tetragonal AGS, +1.2% uniaxial strain along [110]
functional: r2SCAN
remark: without LO-TO splitting
highest Γ-point phonon frequency: 360 1/cm
experimental value: unstrained AgGaS2 (I-42d): highest zone-centre phonon = 368.3 cm⁻¹ (E(TO) mode)

Hg2SeTe in R3m
functional: SG4
remark: without LO-TO splitting
highest Γ-point phonon frequency: 167 1/cm

zircon-type lutetium vanadate
functional: PBEsol
remark: without LO-TO splitting
highest Γ-point phonon frequency: 907 1/cm
experimental value: highest zone-centre phonon = 899 cm⁻¹ (Raman)

GaAgTe4 in P2/m, at 1 GPa
functional: PET-OMAD-S (machine-learned potential)
remark: without LO-TO splitting
highest Γ-point phonon frequency: 169 1/cm